We ran LDA on full-Heusler MnCo2Si (+1.6% biaxial strain in the (001) plane) and found that its magnetic moment is 1.25 μB per atom. In experiments on unstrained MnCo2Si (L2_1 full Heusler, Fm-3m), the saturation moment per atom is 1.268 μB (4 K, neutron diffraction). When Hg4GeSTe4 (I4mm) (on the lattice of Pb4GeSTe4) is calculated with HSE06, the density of states N(E) averaged over approximately EF ± 0.2 eV is 0.383 states/eV per atom. When V2CoGa (Ama2) is calculated with r²SCAN, the density of states N(E) averaged over approximately EF ± 0.2 eV is 0.881 states/eV per atom. We ran r²SCAN on Mn4FeAl2O (P-3m1) (remark: doubtful) and found that its ΔHf is -0.46 eV per atom. We ran GGA-PBEsol on SmTi2AlN (P4/mmm) (at 3 GPa) and found that its dilatation ΔV/V is -2.408 %. We ran PET-OMat-S (machine-learned potential) on Ta5V2 (R-3m) and found that its volume is 17.0 Å³ per atom. When VS2 (P-3m1) (on the lattice of SeS2) is calculated with mTASK, the computed band gap Eg is 0.00 eV. We ran vdW-DF-C09 on Rb2AuBr7 (I4/mmm) and found that its computed direct band gap is 1.181 eV. We ran LDA+U on Cs2RbFeF6 (I4/m) (spins ferromagnetic) and found that its largest single-site spin moment (m_max) is 4.281 Bohr magnetons. We ran r²SCAN on famatinite (Cu3SbS4) (-1.6% uniaxial strain along [110]) and found that its a-axis lattice constant is 5.328 Å, its c-axis length is 10.85 Å, its mass density is 4.752 g/cc, its mean NN distance is 2.302 Å, its shortest bond length from S to its first coordination sphere is 2.283 Å and its distance from S to its farthest first-shell neighbor is 2.439 Å. In experiments on unstrained Cu3SbS4 (I-42m), a = 5.38 Å (X-ray powder photographs). In experiments on unstrained Cu3SbS4 (famatinite, I-42m), the density is 4.687 g/cm³ (299 K, X-ray density). We ran HSEsol on ordered Ti2MnRh2AuAl1.5Ga0.5 (Fmm2) (-3% uniaxial strain along [010]) and found that its computed band gap Eg is 0.00 eV. We ran GGA-PBEsol on Cs2CuAuC4 (P4/mmm) and found that its Voigt–Reuss–Hill shear modulus is 14.29 GPa, its modulus of elasticity (Hill average) is 37.27 GPa, its C11 is 24.08 GPa, its C12 is 14.87 GPa and its C13 is 0.21 GPa. We ran GGA-PBEsol on LaPdPtGe2 (C2) (remark: doubtful: the cells may differ in a second way, such as a distortion that only some of them made, so their differences needn't come from the stated change) and found that its energy relative to the ordered I-4m2 structure is 3.692 meV per atom. We ran r²SCAN on PtPd4Cu3 (Pmmm) and found that its volume is 13.8 Å³ per atom. When MnAu2Ag6 (P-1) (-1% uniaxial strain along [100]) is calculated with v2-sregTM, the magnetic moment is 0.47 μB per atom. When MgInSnSb (P4mm) is calculated with HSE06, the density of states N(E) averaged over approximately EF ± 0.2 eV is 0.376 states/eV per atom and the Fermi-surface average of vF is 10.39 10⁵ m/s.